Computed values

| Formula | Space group | Case | Method | Remark | Result | expt. |
|---|---|---|---|---|---|---|
| VNi | P4/mmm | - | HSE06 | - | computed VBM–CBM gap 0.00 eV | - |
| cubic perovskite BaNbO₃ | Pm3̄m | - | r2SCAN | - | bulk modulus B0 185 GPa | - |
| NaLaZr₂O₆ | R3 | uniaxial strain ε = -2.25% along [11̄00] | HSE06+BSE | doubtful | EB of the lowest-lying direct exciton 0.637 eV; energy of the lowest optically active exciton 5.057 eV; index of refraction n at a wavelength of 589 nm accounting for electron-hole attraction 2.174 | - |
| MgPbZn₂Se₄ | I4̄2m | - | r2SCAN | - | computed Eg (direct) 2.174 eV | - |
| TaP | I4₁md | under uniaxial strain of +1.6% in the [110] direction, other dimensions fixed | HSE06 | - | computed VBM–CBM gap 0.00 eV | unstrained TaP (I41md): band gap 0 eV (metallic, no gap) |
| W₂V₂STe₇ | P3m1 | - | r²SCAN+D3(BJ) | - | average DOS within approximately ±0.4 eV of the Fermi level 0.286 states/eV per atom; spin polarization near the Fermi level 23.33 %; maximum local spin moment 1.267 Bohr magnetons | - |
| CdGeO3 | R-3c | at 20 GPa | PBEsol | - | cell length a 5.154 Å; unit-cell parameter c 12.49 Å; mass density 8.082 g/cm³; mean distance to the closest neighbouring atom 1.922 Å; shortest Ge–neighbor distance in the first coordination shell 1.867 Å; d_max from Ge to its first coordination shell 1.867 Å | CdGeO3 (diopside type, C2/c) at ambient pressure: density 5.7 g/cm³ (direct density measurement) |
| Sc2Bi2TeSe | P4mm | +2% biaxial strain in the (100) plane | PBEsol | doubtful: the cell's symmetry or starting geometry may have kept it from a lower structure | average DOS within approximately ±0.2 eV of the Fermi level 0.156 states/eV per atom; E_strain 5.354 meV atom⁻¹; mean in-plane stress σ∥ (positive = tensile) 1.726 GPa | - |